Calculated properties

According to DFT-PBEsol, Ga5InP3Sb3 [P3m1, trigonal] (biaxially strained by -3% in the (11-20) plane) has a lowest optical phonon at the zone centre (negative if imaginary) of 21.10 cm⁻¹.
At the DFT-HSE06 level, BiInPt2Ti2 [I-42d, tetragonal] shows an energy of formation of -0.8 eV/atom.
According to DFT-r2SCAN, Mg3STe2 [Cc, monoclinic] (+1.5% biaxial strain in (001), no Poisson relaxation) has a calculated band gap of 2.8 eV.
According to DFT-PBEsol, Cd3ZnS3Te [Pm] (+0.5% biaxial strain in the (010) plane) has a calculated smallest direct gap of 0.677 eV.
At the rev-vdW-DF2 level, CdI2-type HfSe2 (-1.6% [11-20] uniaxial strain) shows a volume of 25 Å³/atom.
At the DFT-r2SCAN level, CaCdRuZn3 [R3m, rhombohedral] shows a density of states within about 0.4 eV of the Fermi level of 0.348 states/eV per atom and a highest zone-centre vibration of the computed cell of 256.2 cm⁻¹.
According to DFT-HSE06, InN4ScY2 [Cm, monoclinic] has a calculated smallest direct gap of 2.313 eV.
At the LDA+SOC level, D019 GeMn3 (+2.4% biaxial strain in (0001), no Poisson relaxation) shows a calculated band gap of 0.0 eV. Experiment gives unstrained GeMn3 (phase not stated) a band gap of 0 eV (a metal, no gap).
At the SCAN level, AuBaGe [P-6m2, hexagonal] shows a volume of 28 Å³/atom.
At the r2SCAN+D3(BJ)+SOC level, Ba3O7Ti2 [Fmm2, orthorhombic] (-2.25% [010] uniaxial strain) shows a volume of 14 Å³/atom.
At the MACE-MPA-0 (machine-learned potential) level, vacancy-ordered double perovskite Rb2SnCl6 [Fm-3m] (-2% uniaxial strain along [001]) shows a volume of 31 Å³/atom. In the lab, unstrained Rb2SnCl6 (Fm-3m) shows a volume of 28.94 Å³/atom (diffraction).
At the DFT-r2SCAN level, W2AlGaS8 [Cm] shows a shortest distance from Ga to its first shell of neighbours of 2.315 Å and a longest distance from Ga to its first shell of neighbours of 2.425 Å.
At the DFT-HSE06 level, Ba2S4Si [Ama2, orthorhombic] (remark: without LO-TO splitting) shows a top optical phonon of 533 cm-1.
According to DFT-r2SCAN, GeO4Zn2 [I-42d, tetragonal] (external pressure of 9 GPa) has a static permittivity of 12. As measured, GeO4Zn2 (R-3) at ambient pressure has a static permittivity of 7.02 (polycrystal, infrared dispersion analysis).
According to BEEF-vdW, CNi3 [R-3c, rhombohedral] (+1% [11-20] uniaxial strain) has a volume of 10 Å³/atom.
At the DFT-r2SCAN level, ordered GaTe0.5Se0.5 [P4mm, tetragonal] shows a density of states within about 0.2 eV of the Fermi level of 0.332 states/eV per atom, a mean Fermi velocity of 9.759 10⁵ m/s, a Drude plasma energy (mean over directions) of 6.266 eV, a Drude plasma energy (in the basal plane) of 7.540 eV, a Drude plasma energy (along c) of 2.027 eV and a resistivity times mean free path, ρλ (mean over directions) of 13.55 10⁻¹⁶ Ω m².
According to DFT-PBEsol, Si3Ti2 [Fdd2, orthorhombic] has a volume of 14 Å³/atom.
According to SevenNet-l3i5 (machine-learned potential), CaFe2S4 [I4/m, tetragonal] has a volume of 19 Å³/atom.
According to DFT-r2SCAN, Pb3SSnTe3 [R3m, rhombohedral] (+2% [0001] uniaxial strain) (remark: without LO-TO splitting) has a top optical phonon of 185 cm-1.
At the PET-OMat-S (machine-learned potential) level, LaYPt2B2N2 [P4mm] shows an energy of formation of -1.2 eV/atom.
According to r2SCAN+D4, BaLuO6I [P312] has an energy of formation of -2.2 eV/atom.
At the r2SCAN+rVV10 level, MnSe2 [P63/mmc, hexagonal] (lattice fixed to that of VSe2) shows a mean distance to the nearest neighbour of 2.485 Å and a mean distance from the Mn site to its 6 nearest neighbours of 2.485 Å.
At the DFT-r2SCAN level, InGa2BSb4 [Pm] (+3% biaxial strain in the (001) plane) shows a lowest optical phonon at the zone centre (negative if imaginary) of 41.28 cm⁻¹.
According to BEEF-vdW, Al4MoTi3 [C2, monoclinic] has a volume of 16 Å³/atom.
At the r2SCAN+D3(BJ) level, CaZn4SeTe4 [Imm2] shows a hole mass (harmonic mean over directions) of 0.658 m_e.
At the DFT-HSE06 level, Br2ClInMg [P4/mmm, tetragonal] (+2% [110] uniaxial strain) shows a calculated band gap of 3.5 eV.
At the rev-vdW-DF2 level, Ba3NAs [P63/mmc] shows an energy of formation of -0.9 eV/atom.
At the DFT (LDA) level, O8Pt3 [R-3, rhombohedral] shows a density of states within about 0.4 eV of the Fermi level of 0.615 states/eV per atom.
At the DFT-r2SCAN level, Ca2MoCuN2 [Pmmm] shows a spin polarisation near the Fermi level of -54.57 %, a Drude plasma energy (mean over directions) of 3.935 eV and a resistivity times mean free path, ρλ (mean over directions) of 16.97 10⁻¹⁶ Ω m².
According to DFT (LDA), Mg3IrAu2 [P4/mmm] has a density of states within about 0.2 eV of the Fermi level of 0.281 states/eV per atom.
At the DD-RSH-CAM level, B3 OZn (-1.6% [110] uniaxial strain) shows a calculated band gap of 3.7 eV. In the lab, unstrained OZn (zinc blende, F-43m) shows a band gap of 3.27 eV.
According to DFT-r2SCAN, AlCsInO4Rb [P2/m, monoclinic] has a lowest optical phonon at the zone centre (negative if imaginary) of -94.35 cm⁻¹, a mean electronic relative permittivity of 3.787 and a long-wavelength refractive index (mean over directions) of 1.946.